formula  symmetry  functional  cell volume per atom [Å^3/atom]  experiment
triclinic Li$_2$SrPuBr$_8$  P-1  r²SCAN+rVV10  31.7  -
orthorhombic Cs$_2$CdBrCl$_3$  Immm  r²SCAN+rVV10  34.6  -
orthorhombic NiB  P2$_1$2$_1$2$_1$  r2SCAN meta-GGA  7.8  NiB (Cmcm): volume 8.02 Å³/atom (diffraction)
triclinic C$_{13}$H$_{16}$AuCl$_3$N$_2$  P-1  r²SCAN+rVV10  10.5  -
cubic MgVRuIr  F-43m  r2SCAN meta-GGA  13.8  -
Sc6CuAl3  P21/m  r2SCAN meta-GGA  20.0  -
Y5In2As  I4/mcm  r2SCAN meta-GGA  27.2  -
orthorhombic TaSe$_3$  Pmmn  r²SCAN+rVV10  22.8  -